{"compound": "TiPt2CuAl2", "space_group": "P2/m", "system": "neutral Al vacancy (next to 2 Al, 2 Cu, 4 Pt and 2 Ti), 36-atom cell, from the pure elements", "method": "r²SCAN+SOC", "remark": "doubtful: it includes the strain energy of another functional's geometry", "formation energy [eV]": 2.15}
{"compound": "Ba3Li2ZnCd3Ga6", "space_group": "#5", "method": "DFT-HSE06", "remark": "doubtful: it includes the strain energy of another functional's geometry", "formation energy [eV/atom]": -0.32}
{"compound": "silver thiophosphate", "space_group": "#31", "system": "Rh replacing P, 1 in every 4 substituted", "measured": "undoped Ag3PS4 (Pmn21): optical gap 2.43 eV (at room temperature, by diffuse reflectance)", "method": "DFT-HSE06", "theoretical widest gap near the Fermi level [eV]": 1.219, "theoretical gap between filled and empty levels [eV]": 1.219}
{"compound": "TiMo3Se3Te5", "space_group": "#1", "method": "SOGGA11", "density of states within about 0.4 eV of the Fermi level [states/eV per atom]": 0.473}
{"compound": "SrSnS2", "space_group": "#11", "method": "DFT-PBEsol", "remark": "without LO-TO splitting", "highest zone-center phonon frequency [cm-1]": 239}
{"compound": "Sc3Rh4Cu", "space_group": "#166", "method": "DFT-HSE06", "remark": "doubtful: it includes the strain energy of another functional's geometry", "formation energy [eV/atom]": -1.01}
{"compound": "ScAuO3", "space_group": "Cmmm", "system": "neutral Sc vacancy, 30-atom cell", "method": "DFT-r2SCAN", "theoretical widest gap near the Fermi level [eV]": 0.619, "theoretical gap between filled and empty levels [eV]": 0.000}
{"compound": "IrRh2Ni5", "space_group": "#139", "method": "DFT-PBEsol", "net magnetic moment [μB/atom]": 0.36}
{"compound": "Ag3Te2 (001)", "space_group": "#113", "system": "10.2 Å thick film", "method": "BEEF-vdW", "work function [eV]": 5.25}
{"compound": "CaAu2Al (11-20)", "space_group": "#166", "system": "8.9 Å thick film", "method": "DFT-PBEsol", "work function [eV]": 4.04}
{"compound": "Gd3AlO6", "space_group": "Cmc21", "system": "neutral O vacancy (site 4 of 4), 40-atom cell", "method": "DFT-r2SCAN", "net spin moment of the cell [μB]": 84, "largest spin moment on one atom [μB]": 6.923}
{"compound": "Sr2PdAl (11-20)", "space_group": "#160", "system": "17.4 Å thick film", "method": "HSE03", "remark": "doubtful: it includes the strain energy of another functional's geometry", "surface energy [J/m2]": 0.59}
{"compound": "Hf2NiAl3", "space_group": "R-3m", "system": "neutral Ni vacancy, 24-atom cell, from the pure elements", "method": "DFT-r2SCAN", "formation energy [eV]": 2.75}
{"compound": "TiNbMo", "space_group": "#156", "method": "r²SCAN+D3(BJ)-ATM+SOC", "remark": "doubtful: it includes the strain energy of another functional's geometry", "formation energy [eV/atom]": -0.07}
{"compound": "Pt2ZnGa2 (100)", "space_group": "#127", "system": "6.9 Å thick film", "method": "r²SCAN+SOC", "work function [eV]": 4.74}
{"compound": "MgPbS2", "space_group": "#166", "method": "DFT-PBEsol", "bulk modulus [GPa]": 68}
{"compound": "CoPd", "space_group": "P-6m2", "measured": "Co0.5Pd0.5 (alloy, Fm-3m): ordered moment 1.97 μB (for Co, magnetic diffuse neutron scattering)", "method": "AM05", "density of states within about 0.4 eV of the Fermi level [states/eV per atom]": 1.128, "spin polarisation near the Fermi level [%]": -58.52, "largest spin moment on one atom [μB]": 1.975}
{"compound": "SrPdSi3", "space_group": "#107", "system": "Ge replacing Si (5-fold site), 1 in every 27 substituted", "method": "DFT-HSE06", "substitution energy [eV]": -0.01}
{"compound": "TaPd6Zn", "space_group": "#123", "system": "neutral missing Pd atom (next to 8 Pd and 4 Zn), calculated in a cell of 32 atoms", "method": "DFT-r2SCAN", "mean outward shift of the defect site's first shell of neighbours [Å]": -0.015, "largest shift of a host atom [Å]": 0.033}
{"compound": "Ni3Fe (110)", "space_group": "#123", "system": "3.5 Å thick film", "method": "DFT-PBEsol", "net magnetic moment [μB/atom]": 1.27}
{"compound": "WCrFe", "space_group": "Imma", "method": "DFT-r2SCAN", "density of states within about 0.4 eV of the Fermi level [states/eV per atom]": 1.087}
{"compound": "V", "space_group": "Fd-3m", "system": "(001) surface, 4.6 Å film", "measured": "V (bcc, Im-3m): mean surface energy 2.5 J/m²", "method": "DFT-r2SCAN", "surface energy [J/m2]": 2.95}
{"compound": "indium phosphide", "system": "Fe replacing In, 1 in every 16 substituted", "method": "DFT-r2SCAN", "substitution energy [eV]": 1.34}
{"compound": "Rb2AuCuTe2 (010)", "space_group": "#12", "system": "8.1 Å thick film", "method": "MGGAC", "electron affinity [eV]": 2.95}